Within r2SCAN+D3(BJ), Au3AlGa2S3Se3 (space group Cm, No. 8) is found to have a ρ_calc of 6.781 g cm⁻³, an average nearest-neighbor distance of 2.377 Å, an a-axis lattice constant of 5.998 Å, a b-axis length of 10.55 Å, a lattice parameter c of 8.600 Å and a lattice parameter β (conventional cell) of 101.0 deg.
SrSnSe2 (space group R-3m, No. 166) was studied in DFT (PBE), where its ρ_calc equals 5.039 g cm⁻³, its average nearest-neighbor distance equals 3.097 Å, its a-axis lattice constant equals 4.390 Å, its lattice parameter c equals 21.58 Å and its average nearest-neighbor distance at the 6-coordinate Sr site equals 3.129 Å.
Experimentally, TiCu (amorphous) has a density of 6.25 g/cm³. TiCu (space group R-3m, No. 166) was studied in DFT (PBEsol), where its ρ_calc equals 6.687 g cm⁻³, its average nearest-neighbor distance equals 2.660 Å, its a-axis lattice constant equals 2.660 Å, its lattice parameter c equals 13.55 Å and its min. NN distance for Cu equals 2.660 Å.
In the lab, BaGa2 (P6/mmm) shows a = 4.432, c = 5.082 Å (Guinier powder XRD). AlB2-type BaGa2 (space group P6/mmm, No. 191) was studied in DFT (PBEsol), where its ρ_calc equals 5.485 g cm⁻³, its average nearest-neighbor distance equals 2.874 Å, its a-axis lattice constant equals 4.371 Å, its lattice parameter c equals 5.064 Å and its average nearest-neighbor distance at the 3-coordinate Ga site equals 2.524 Å.
TaNb2C3 (space group Amm2) was studied in DFT (PBEsol), where its ρ_calc equals 9.831 g cm⁻³, its average nearest-neighbor distance equals 2.253 Å, its a-axis lattice constant equals 2.858 Å, its b-axis length equals 3.026 Å, its lattice parameter c equals 15.73 Å and its average nearest-neighbor distance at the 6-coordinate C site equals 2.257 Å.
In5Al2SbAs6 (space group Imm2) was studied in DFT (PBEsol), where its ρ_calc equals 5.193 g cm⁻³, its average nearest-neighbor distance equals 2.593 Å, its a-axis lattice constant equals 4.267 Å, its b-axis length equals 4.268 Å, its lattice parameter c equals 42.12 Å and its average nearest-neighbor distance at the 4-coordinate Sb site equals 2.761 Å.
When Cu (Fm-3m) is measured, the density is 8.933 g/cm³ (polycrystal, drawn wire) and a = 3.615 Å (fcc). Within DFT (PBEsol), copper (Cu) is found to have a ρ_calc of 9.367 g cm⁻³, an average nearest-neighbor distance of 2.516 Å, an a-axis lattice constant of 3.558 Å and an average nearest-neighbor distance at the 12-coordinate Cu site of 2.516 Å.
Within DFT (PBEsol), ordered Ca3AsCl1.5Br1.5 (space group P4mm, No. 99) is found to have a ρ_calc of 3.169 g cm⁻³, an average nearest-neighbor distance of 2.848 Å, an a-axis lattice constant of 5.782 Å and a lattice parameter c of 11.54 Å.
Within DFT (PBEsol), LuAl3N4 (space group P3m1, No. 156) is found to have a ρ_calc of 5.469 g cm⁻³, an average nearest-neighbor distance of 1.924 Å, an a-axis lattice constant of 3.232 Å, a lattice parameter c of 10.47 Å and an average nearest-neighbor distance at the 4-coordinate Lu site of 2.120 Å.
In the lab, LaAlO3 (Pm-3m) shows a = 3.791 Å (cubic perovskite). In the lab, LaAlO3 (pseudocubic perovskite, R-3c) shows a density of 6.51 g/cm³ (single crystal, 298 K). cubic LaAlO3 (space group Pm-3m) was studied in DFT (PBEsol), where its ρ_calc equals 6.606 g cm⁻³, its average nearest-neighbor distance equals 2.043 Å, its a-axis lattice constant equals 3.774 Å and its average nearest-neighbor distance at the 12-coordinate La site equals 2.669 Å.
Within DFT (PBE), YSc2AlN4 (space group Cmme, No. 67) is found to have a ρ_calc of 4.608 g cm⁻³, an average nearest-neighbor distance of 2.215 Å, an a-axis lattice constant of 6.447 Å, a b-axis length of 9.043 Å and a lattice parameter c of 6.474 Å.
Experimentally, ZnTe (F-43m) has a density of 5.67 g/cm³ (cubic, single crystal) and a = 6.103 Å (cubic). Within DFT (PBE), zinc telluride (ZnTe) is found to have a ρ_calc of 5.427 g cm⁻³, an average nearest-neighbor distance of 2.677 Å, an a-axis lattice constant of 6.181 Å and an average nearest-neighbor distance at the 4-coordinate Zn site of 2.677 Å.
HfSi2C2Sn (space group Imm2, No. 44) was studied in DFT (r2SCAN), where its ρ_calc equals 7.031 g cm⁻³, its average nearest-neighbor distance equals 2.114 Å, its a-axis lattice constant equals 3.111 Å, its b-axis length equals 10.97 Å, its lattice parameter c equals 5.221 Å and its average nearest-neighbor distance at the 2-coordinate Hf site equals 2.375 Å.
Experiment gives HfRu (Pm-3m) a = 3.225 Å (diffraction). Within DFT (PBEsol), B2 HfRu (space group Pm-3m, No. 221) is found to have a ρ_calc of 14.03 g cm⁻³, an average nearest-neighbor distance of 2.780 Å, an a-axis lattice constant of 3.210 Å and an average nearest-neighbor distance at the 8-coordinate Hf site of 2.780 Å.
Within DFT (PBEsol), Li4BN2Cl (space group P4/mmm, No. 123) is found to have a ρ_calc of 1.237 g cm⁻³, an average nearest-neighbor distance of 1.872 Å, an a-axis lattice constant of 4.186 Å, a lattice parameter c of 7.816 Å and an average nearest-neighbor distance at the 2-coordinate Li site of 2.094 Å.
In experiments on YTaO4 (phase not stated), the density is 7.5 g/cm³ (Nb-activated phosphor). Within DFT (PBEsol), yttrium tantalate (YTaO4) (space group I-4m2, No. 119) is found to have a ρ_calc of 6.333 g cm⁻³, an average nearest-neighbor distance of 2.011 Å, an a-axis lattice constant of 3.987 Å, a lattice parameter c of 11.01 Å and an average nearest-neighbor distance at the 6-coordinate Y site of 2.253 Å.
Within DFT (PBEsol), YSc3Al3N7 (space group R3m, No. 160) is found to have a ρ_calc of 4.597 g cm⁻³, an average nearest-neighbor distance of 2.159 Å, an a-axis lattice constant of 3.091 Å, a lattice parameter c of 52.75 Å and an average nearest-neighbor distance at the 6-coordinate Al site of 2.113 Å.
Au2Ag3Pd3In2 (space group Pm) (Pm order with 29% unlike pairs) was studied in DFT (PBEsol), where its ρ_calc equals 12.34 g cm⁻³, its average nearest-neighbor distance equals 2.768 Å, its a-axis lattice constant equals 5.076 Å, its b-axis length equals 2.998 Å, its lattice parameter c equals 11.31 Å and its lattice parameter β (conventional cell) equals 98.10 deg.
GeSn2N4 (space group Pm) was studied in DFT (PBEsol), where its ρ_calc equals 5.848 g cm⁻³, its average nearest-neighbor distance equals 1.940 Å, its a-axis lattice constant equals 8.458 Å, its b-axis length equals 3.306 Å, its lattice parameter c equals 8.485 Å and its lattice parameter β (conventional cell) equals 118.8 deg.
Cu4NCl (space group P-43m, No. 215) was studied in DFT (PBEsol), where its ρ_calc equals 5.322 g cm⁻³, its average nearest-neighbor distance equals 1.855 Å, its a-axis lattice constant equals 4.559 Å and its average nearest-neighbor distance at the 4-coordinate Cl site equals 2.153 Å.
Co4Ag3Al7 (space group P3m1, No. 156) was studied in DFT (PBE), where its ρ_calc equals 6.114 g cm⁻³, its average nearest-neighbor distance equals 2.536 Å, its a-axis lattice constant equals 2.825 Å, its lattice parameter c equals 29.40 Å and its average nearest-neighbor distance at the 12-coordinate Ag site equals 2.836 Å.
Within DFT-LDA, In3PAs2 (space group P3m1, No. 156) is found to have a ρ_calc of 5.465 g cm⁻³, an average nearest-neighbor distance of 2.573 Å, an a-axis lattice constant of 4.221 Å, a lattice parameter c of 20.69 Å and an average nearest-neighbor distance at the 4-coordinate In site of 2.586 Å.
Within DFT (PBEsol), ordered Cd0.5Hg0.5Se (space group P-4m2, No. 115) is found to have a ρ_calc of 6.828 g cm⁻³, an average nearest-neighbor distance of 2.644 Å, an a-axis lattice constant of 4.331 Å, a lattice parameter c of 6.105 Å and an average nearest-neighbor distance at the 4-coordinate Se site of 2.649 Å.
Within DFT (PBEsol), HfVO4 (space group I-4m2, No. 119) (spins alternating (110) planes) is found to have a ρ_calc of 6.641 g cm⁻³ and an average nearest-neighbor distance of 1.946 Å.
ScGaAl2Sb4 (space group Cm) was studied in DFT (r2SCAN), where its ρ_calc equals 4.381 g cm⁻³, its average nearest-neighbor distance equals 2.693 Å, its a-axis lattice constant equals 14.87 Å, its b-axis length equals 4.397 Å, its lattice parameter c equals 7.707 Å and its lattice parameter β (conventional cell) equals 99.36 deg.
Within rVV10, SnGe7S8 (space group Cm) is found to have a ρ_calc of 4.038 g cm⁻³, an average nearest-neighbor distance of 2.491 Å, an a-axis lattice constant of 8.810 Å, a b-axis length of 7.545 Å, a lattice parameter c of 10.93 Å and a lattice parameter β (conventional cell) of 90.00 deg.
Cu2ScAlO4 (space group C2/m, No. 12) was studied in DFT (r2SCAN), where its ρ_calc equals 4.799 g cm⁻³, its average nearest-neighbor distance equals 1.882 Å, its a-axis lattice constant equals 11.46 Å, its b-axis length equals 3.030 Å, its lattice parameter c equals 5.301 Å and its lattice parameter β (conventional cell) equals 98.57 deg.
When CdF2 (Fm-3m) is measured, the density is 6.33 g/cm³ (298 K). CdF2 (space group Pbcn) was studied in DFT (PBE), where its ρ_calc equals 5.293 g cm⁻³, its average nearest-neighbor distance equals 2.235 Å, its a-axis lattice constant equals 5.300 Å, its b-axis length equals 6.185 Å, its lattice parameter c equals 5.757 Å and its average nearest-neighbor distance at the 6-coordinate Cd site equals 2.278 Å.
TaMoN (space group P3m1, No. 156) was studied in DFT (PBEsol), where its ρ_calc equals 12.71 g cm⁻³, its average nearest-neighbor distance equals 2.122 Å, its a-axis lattice constant equals 3.068 Å, its lattice parameter c equals 4.664 Å and its average nearest-neighbor distance at the 3-coordinate Ta site equals 2.140 Å.
Within PBE+D3(BJ), TiHf2S6 (space group P-3m1, No. 164) is found to have a ρ_calc of 5.401 g cm⁻³, an average nearest-neighbor distance of 2.497 Å, an a-axis lattice constant of 3.530 Å, a lattice parameter c of 17.02 Å and an average nearest-neighbor distance at the 6-coordinate Hf site of 2.522 Å.
Within DFT-LDA, Li2TaSbN4 (space group C2/m) is found to have a ρ_calc of 7.391 g cm⁻³, an average nearest-neighbor distance of 2.120 Å, an a-axis lattice constant of 10.19 Å, a b-axis length of 3.071 Å, a lattice parameter c of 5.419 Å and a lattice parameter β (conventional cell) of 99.21 deg.
TaGeSi (space group I4mm, No. 107) was studied in DFT (PBE), where its ρ_calc equals 9.992 g cm⁻³, its average nearest-neighbor distance equals 2.733 Å, its a-axis lattice constant equals 3.343 Å, its lattice parameter c equals 8.378 Å and its average nearest-neighbor distance at the 10-coordinate Ta site equals 2.753 Å.